Simulation summary

Formula & Symmetry & Case & Method & Remark & Result & measured \\
\hline
Rb2ZnH4 & I4/mmm & - & DD-RSH-CAM & - & calculated band gap 3.64 eV & - \\
C18H10Cl2O2S2 & P-1 & -3.6% uniaxial strain along [100] & r2SCAN+D3(BJ) & - & volume 10.8 Å³/atom & unstrained C18H10Cl2O2S2 (P-1): volume 11.20 Å³/atom (130 K, diffraction) \\
NbPd$_2$ & Immm & - & WC & - & density of states within about 0.2 eV of the Fermi level 0.610 states/eV per atom; mean Fermi velocity 5.582 10⁵ m/s & - \\
BaBiLi & P6$_3$/mmc & sheared by +3.6% between the [0001] and [1$\bar{1}$00] axes & r²SCAN & - & calculated band gap 0.96 eV & - \\
CoPd2NiSi4 & Pm & - & AM05 & - & density of states within about 0.2 eV of the Fermi level 0.269 states/eV per atom & - \\
cubic perovskite CaO$_3$Ti & - & - & LDA & - & energy of formation -3.60 eV/atom & CaO3Ti (Pnma): formation enthalpy -1660.6 kJ/mol, or -3.4422 eV/atom (298 K) \\
BiBr$_2$Ca$_8$PTe$_4$ & C222 & - & HSE06 & - & calculated smallest direct gap 1.406 eV; hole mass (harmonic mean over directions) 0.394 m_e & - \\
Rb2PbCd2Se4 & C2/m & at 6 GPa & mBJ & - & onset of strong absorption (10 per μm) 3.440 eV; reflectance at 589 nm 20.76 %; refractive index at 589 nm 2.674; extinction coefficient at 589 nm 0.000; refractive index at 193 nm 1.978; extinction coefficient at 193 nm 1.673 & - \\
B$_2$BaBe$_2$F$_2$MgO$_6$ & P$\bar{3}$ & - & PBEsol & - & volume 10.0 Å³/atom & - \\
Hf3Rh2PdAl3 & P-62m & - & r²SCAN & - & density of states within about 0.2 eV of the Fermi level 0.431 states/eV per atom & - \\
Mg$_2$PdPt$_9$ & P4/mmm & - & r²SCAN & - & bulk modulus 221 GPa & - \\
GeO$_3$Sn & Pm$\bar{3}$m & - & MACE-MPA-0 (machine-learned potential) & - & energy of formation -1.13 eV/atom & - \\
C$_4$H$_5$N$_3$Se$_5$ & P$\bar{1}$ & - & r2SCAN+D3(BJ) & - & lowest optical phonon at the zone centre (negative if imaginary) 22.54 cm⁻¹; mean electronic relative permittivity 4.846; long-wavelength refractive index (mean over directions) 2.201 & - \\
ScZr$_5$ & Cm & pressurized to 1 GPa & HSE06 & - & volume 23.3 Å³/atom & - \\
Al$_5$CoNi$_3$Pt & P4mm & P4mm site ordering, fraction of unlike pairs = 9% & r²SCAN & - & volume 12.2 Å³/atom & - \\
ScOs2 & Fd-3m & - & LDA & - & Poisson's ratio (Hill average) 0.407 & - \\
4H-Ge & P63/mmc & +3% shear strain between [0001] and [11-20] & PBEsol & - & lowest optical phonon at the zone centre (negative if imaginary) 46.66 cm⁻¹ & - \\
Li$_2$Sn$_2$Y & P4/nmm & - & PBEsol & - & energy of formation -0.50 eV/atom & - \\
Lu$_3$OTi & P4/mmm & in the Gd$_3$TiO lattice & r²SCAN & - & density of states within about 0.4 eV of the Fermi level 0.779 states/eV per atom; spin polarisation near the Fermi level -24.20 %; largest spin moment on one atom 1.354 μB & - \\
AuRuTa$_4$ & P4/mmm & - & r²SCAN & - & volume 17.3 Å³/atom & - \\
Pb$_3$Se$_4$Sn & C2/m & pressurized to 1 GPa & HSE06 & - & calculated smallest direct gap 0.404 eV & - \\
CoS$_5$U$_2$ & C2/c & (001) in-plane biaxial strain of +4.5% & LDA & - & net moment 0.47 μB/atom & - \\
ordered Cd$_{0.375}$Hg$_{0.625}$O & P1 & - & HSE06+D3(BJ) & - & calculated smallest direct gap 1.589 eV & - \\
CdSnZn2O4 & Pmm2 & - & MACE-MPA-0 (machine-learned potential) & doubtful: it relaxed to a cell whose proportions differ from the given one's by over 8% & volume 19.3 Å³/atom & - \\